Computed values

[r2SCAN+rVV10] palladium tin selenide Pd5SnSe2 [No. 139]: V/N = 18 Å^3/atom
[r²SCAN] calcium titanium oxide Ca2TiO4 [No. 139]: V/N = 12 Å^3/atom
[r²SCAN] nickel indium vanadium oxide NiIn7V8O32 [No. 12]: V/N = 13 Å^3/atom
[r2SCAN+D4] BiSbTe2S [No. 160]: V/N = 31 Å^3/atom
[r²SCAN] yttrium tin germanide YSnGe [No. 63]: V/N = 24 Å^3/atom
[HSE06] CuCd2GaS4 [Cm]: V/N = 23 Å^3/atom
[r²SCAN] NdNiSn intermetallic [No. 62]: V/N = 22 Å^3/atom [expt.: volume 21.29 Å³/atom (diffraction)]
[r2SCAN+rVV10] CuSb [Pmma]: V/N = 20 Å^3/atom
[r²SCAN] Zr4Sn2CN [No. 51]: V/N = 18 Å^3/atom
[r²SCAN] ThCu3 [P63/mmc]: V/N = 18 Å^3/atom
[r²SCAN] RhSbAs [P21/c]: V/N = 20 Å^3/atom
[r²SCAN] nickel niobium sulfide NiNb3S6 [No. 182]: V/N = 17 Å^3/atom [expt.: volume 17.12 Å³/atom (diffraction)]
[r2SCAN+rVV10] Nd2TeS2 [No. 62]: V/N = 26 Å^3/atom [expt.: Nd2TeS2 (P-3m1): volume 28.33 Å³/atom (diffraction)]
[r2SCANh] Zn16Se15Cl [Cm]: V/N = 23 Å^3/atom
[r2SCAN+rVV10] indium selenide In3Se4 [No. 166]: V/N = 25 Å^3/atom
[r²SCAN] Mg4HfTa7N12 [P-31m]: V/N = 10 Å^3/atom
[r²SCAN] sodium germanide Na15Ge4 [No. 220]: V/N = 26 Å^3/atom
[r2SCAN+rVV10] cadmium beryllium telluride Cd2BeTe3 [No. 36]: V/N = 30 Å^3/atom
[r²SCAN] ScMn2Al5 intermetallic [No. 139]: V/N = 15 Å^3/atom
[r²SCAN] Pr3Sn intermetallic [No. 221]: V/N = 31 Å^3/atom [expt.: volume 31.06 Å³/atom (diffraction)]
[r2SCAN+U] Ni16HfSi15O48 [No. 1]: V/N = 10 Å^3/atom
[r2SCANh] holmium silver aluminum oxide HoAg8Al7O16 [No. 164]: V/N = 12 Å^3/atom
[r2SCAN+rVV10] cubic potassium silicofluoride: V/N = 14 Å^3/atom [expt.: volume 14.47 Å³/atom (diffraction)]
[r²SCAN] ruthenium germanide Ru3Ge [No. 123]: V/N = 14 Å^3/atom
[r2SCAN+rVV10] rhombohedral Bi2Te3 [R-3m]: V/N = 35 Å^3/atom [expt.: volume 33.87 Å³/atom (diffraction)]
[PBE0] magnesium scandium niobium oxide Mg8Sc15NbO32 [No. 166]: V/N = 12 Å^3/atom
[HSEsol] BiGa15Te8Se32 [No. 82]: V/N = 26 Å^3/atom
[r2SCAN+U] copper cadmium cobalt oxide Cu32Cd15CoO64 [No. 1]: V/N = 11 Å^3/atom
[HSE06] copper(I) hexafluoroantimonate (CuSbF6) [No. 225]: V/N = 18 Å^3/atom
[r2SCAN+rVV10] strontium calcium oxide Sr2CaO3 [No. 164]: V/N = 16 Å^3/atom
[r²SCAN] olivine-type CaYGaO4 [No. 62]: V/N = 14 Å^3/atom
[r²SCAN] plutonium scandium boride PuScB4 [No. 191]: V/N = 11 Å^3/atom